Formula; Space group; Case; Functional; Remark; Result; measured
CsBiO2; C2/c, #15; (0 1 0) surface plane; r2SCAN; -; E_surf 0.14 J/m^2; -
CaMn6Sn6; P6/mmm, #191; -; r2SCAN; -; total magnetic moment per atom 0.00 μB/atom; -
YIrZn; Cmcm, #63; (0 0 1) surface plane; r2SCAN; -; E_surf 1.36 J/m^2; -
FeCo2Ge2As4; P21/c, #14; (1 0 0) surface plane, spin-paired calculation; r2SCAN; -; E_surf 1.08 J/m^2; -
GeB39P40; P-4; interstitial H; r²SCAN+rVV10; -; "binding energy Eb of one inserted H atom -2.10 eV; ΔV_rel(H_i) 7.5 Å3; change in total magnetic moment of the cell on adding one H atom 0.00 μB"; -
Li12Nb4O15(O2); Cm, #8; (0 2 1) surface plane; r2SCAN; -; E_surf 0.61 J/m^2; -
FeCoAl2; I4/mmm, #139; (1 0 1) surface plane; r2SCAN; -; work function Φ 3.98 eV; -
half-Heusler HfPtSn; -; -; r2SCAN; -; "density ρ 12.80 g/cm³; atomization energy per atom 6.19 eV/atom"; -
LaY2SiO5N; Cmc21, #36; -; r2SCAN; -; computed band gap 3.96 eV; -
Ba4SrH4(CN2)3; C2/m, #12; -; r2SCAN; -; "density ρ 3.54 g/cm³; energy above the convex hull of competing phases 33 meV atom⁻¹; atomization energy per atom 4.75 eV/atom"; -
Pd12ZnSb3; P4/mmm, #123; -; r2SCAN; -; atomic volume 15.8 Å³ per atom; -
scheelite-type SrZnF4; -; (1 2 3) surface plane; r2SCAN; perhaps lowered by a distortion; E_surf 0.58 J/m^2; -
Pt8Cu4Pb; I4/mmm, #139; -; r2SCAN; -; formation energy -0.03 eV/atom; -
B2 ThTe; -; -; r²SCAN+rVV10; -; K0 91 GPa; bulk modulus = 102 GPa (high-pressure X-ray diffraction)
Na2ZnP2O7; P42/mnm; -; HSE06; -; computed band gap 6.11 eV; -
Ta4GeC3; R-3m; -; r2SCAN; -; atomic volume 12.6 Å³ per atom; -
RbCu3Se2; P-3m1, #164; -; r2SCAN; -; K0 19 GPa; -
LiIn2Ga2As3Se2; I-4m2, #119; -; r²SCAN+rVV10; -; "density ρ 5.07 g/cm³; energy above the convex hull of competing phases 16 meV atom⁻¹; atomization energy per atom 3.40 eV/atom"; -
ordered NiGa0.75Al0.25; Im-3m, #229; H interstitial; r2SCAN; -; "binding energy Eb of one inserted H atom -0.95 eV; ΔV_rel(H_i) 4.0 Å3; change in total magnetic moment of the cell on adding one H atom 0.00 μB"; -
NaGeB3; R-3m, #166; -; PBEsol's harmonic phonons, and in part a learned potential's expansion of a structure that it relaxed and DFT didn't; -; "zero-point renormalization of the band gap -238 meV; band gap renormalization at 300 K relative to the static lattice -325 meV; bandgap temperature coefficient dE_g/dT at 300 K -0.522 meV/K"; -
pyrochlore La2Hf2O7; -; -; DD-r²SCANH with spin-orbit coupling; -; computed band gap 6.86 eV; La2Hf2O7 (pyrochlore, Fd-3m): optical gap = 5.55 eV (film, indirect, annealed at 950 C, transmittance Tauc plot)
Ni5Be6; Immm; -; r2SCAN; -; atomic volume 9.2 Å³ per atom; -
GaO; Pbca, #61; -; r2SCAN; -; "density ρ 4.97 g/cm³; energy above the convex hull of competing phases -30 meV atom⁻¹; atomization energy per atom 4.61 eV/atom"; -
VSb3O6(SO4)4; P1, #1; -; r²SCAN+rVV10; -; "shear modulus 42 GPa; modulus of elasticity 96 GPa"; -
AlVO4; I-43d, #220; -; r2SCAN; with most of the surface rearranged; "weighted surface energy of the Wulff shape 0.90 J/m^2; fraction of the Wulff shape covered by the predominant {hkl} family 47 %; particle flatness (Wulff model) 1; degree of elongation of the equilibrium particle shape 1; Wulff shape sphericity Ψ 0.96; energy of formation for a particle 5 nanometres in size -2.689 eV/atom"; -
Ti2Mo2Al; R-3m, #166; -; r2SCAN; -; "shear modulus 54 GPa; modulus of elasticity 146 GPa"; -
Ca3YO3N; I-42m, #121; -; r2SCAN; -; "density ρ 3.96 g/cm³; energy above the convex hull of competing phases 79 meV atom⁻¹; atomization energy per atom 5.79 eV/atom"; -
Ru3BiSb5; P21, #4; -; r²SCAN+rVV10; -; formation energy -0.23 eV/atom; -
Rb3Ga5As14; P23, #195; -; r²SCAN+rVV10; -; atomic volume 25.0 Å³ per atom; -
ScNiAl; Imma, #74; -; r2SCAN; -; atomic volume 15.4 Å³ per atom; -
Pb2ScHf6N6; R-3m, #166; -; r2SCAN; -; formation energy -1.56 eV/atom; -
Hf6Tl3C4; P-6m2, #187; (0001) surface plane; r2SCAN; -; E_surf 0.72 J/m^2; -